crystal	space group	experiment	method	result
IrTaB	Pnma	-	DFT (PBE)	density 16.79 g/cm³; energy above competing phases 123 meV/atom; cohesive energy 7.84 eV/atom; states at Fermi level 0.52 per eV per atom
ZrYLiO₄	Pca2₁	-	DFT (r2SCAN)	computed band gap 4.54 eV
YPd4AuAl2	I4/mmm	-	DFT (r2SCAN)	volume 16.1 Å³ per atom
Cu₄Na₄Se₃S	P6₃/mmc	-	DD-r²SCANH with spin-orbit coupling	computed band gap 1.44 eV
Nb9C8S2	P-6m2	-	DFT (PBE)	density 6.65 g/cm³; energy above competing phases 36 meV/atom; cohesive energy 7.57 eV/atom; states at Fermi level 0.36 per eV per atom
CuFe3O6	R3	-	r²SCAN+U	shear modulus 92 GPa; Young's modulus 240 GPa
Bi₂PbO₆	P-31m	-	DFT (LDA)	volume 15.4 Å³ per atom
ThCr2Si2-type SrCo2P2	I4/mmm	volume 16.71 Å³/atom (diffraction)	DFT (PBE)	volume 16.6 Å³ per atom
MgCu₂SiTe₄	I-42m	-	HSEsol	volume 27.2 Å³ per atom
LiCuAl2Se4	Pc	-	hybrid DFT (HSE06)	magnetic moment 0.00 μB per atom
AuNaTe	P6₃/mmc	volume 25.54 Å³/atom (diffraction)	r²SCAN+rVV10	volume 25.7 Å³ per atom
HgTe	P3₂21	HgTe (F-43m): volume 34.01 Å³/atom (diffraction)	r²SCAN+D4	volume 31.5 Å³ per atom